Sc4Ge2C (space group I4/mmm, tetragonal); DFT (r2SCAN); enthalpy of formation -0.9 eV/atom
tugarinovite (molybdenum dioxide); DFT (r2SCAN); enthalpy of formation -2.1 eV/atom [lab value: formation enthalpy = -588.9 kJ/mol (298 K)]
Y2ScN3 (space group C2/m, monoclinic); hybrid DFT (HSE06); enthalpy of formation -1.8 eV/atom
MgBe2Se3 (space group Cmc21); r2SCAN+rVV10; enthalpy of formation -1.1 eV/atom
Ca4Fe9O17 (space group P1, triclinic); r2SCAN+U+rVV10; enthalpy of formation -2.1 eV/atom
Ag (space group Pm-3m), no spin; DFT (r2SCAN); enthalpy of formation 0.0 eV/atom
Sc17CrIr6O36 (space group P1); DFT (r2SCAN); enthalpy of formation -3.0 eV/atom
Sc5MgAl4 (space group P4/mmm, tetragonal); DFT (r2SCAN); enthalpy of formation -0.4 eV/atom
Ti5Si4 (space group P41212, tetragonal); DFT (r2SCAN); enthalpy of formation -0.8 eV/atom [lab value: formation enthalpy = -683 kJ/mol (mass spectrometry)]
RbCu4Se3 (space group P4/mmm); DFT (r2SCAN); enthalpy of formation -0.5 eV/atom
Sr2AgIn3 (space group Cm); DFT (r2SCAN); enthalpy of formation -0.5 eV/atom
TlNdTe4 (space group P4/nbm, tetragonal); r2SCAN+rVV10; enthalpy of formation -0.9 eV/atom
Cd8Zn3OsTe12 (space group P1, triclinic); DFT (r2SCAN); enthalpy of formation -0.4 eV/atom
Mg16FeCo15Ge16 (space group I-42m); DFT (r2SCAN); enthalpy of formation -0.2 eV/atom
BaAl2Ge2 (space group I4/mmm, tetragonal); DFT (r2SCAN); enthalpy of formation -0.5 eV/atom
YHg8Cd7O16 (space group C2/m); hybrid DFT (HSE06); enthalpy of formation -0.9 eV/atom
RbNa3Tl (space group Cmmm, orthorhombic); r2SCAN+rVV10; enthalpy of formation 0.0 eV/atom
MgCd3S4 (space group P-43m); r2SCAN+rVV10; enthalpy of formation -1.0 eV/atom
Zr2AuSb4 (space group P-4m2, tetragonal), NSP calculation; r2SCAN+rVV10; enthalpy of formation -0.5 eV/atom
ZnIn2SeS3 (space group P2/m, monoclinic); r2SCAN+rVV10; enthalpy of formation -0.8 eV/atom
famatinite Cu3SbS4 (space group I-42m, tetragonal); r2SCAN+rVV10; enthalpy of formation -0.3 eV/atom [lab value: formation enthalpy = -248 kJ/mol (powder, 298 K, EMF)]
NaYI4 (space group P2/m, monoclinic); DFT (r2SCAN); enthalpy of formation -1.6 eV/atom
La6IrO12 (space group R-3, rhombohedral); r2SCAN+rVV10; enthalpy of formation -3.2 eV/atom
Ti7NbV16O32 (space group I-42m, tetragonal); r2SCAN+U; enthalpy of formation -2.6 eV/atom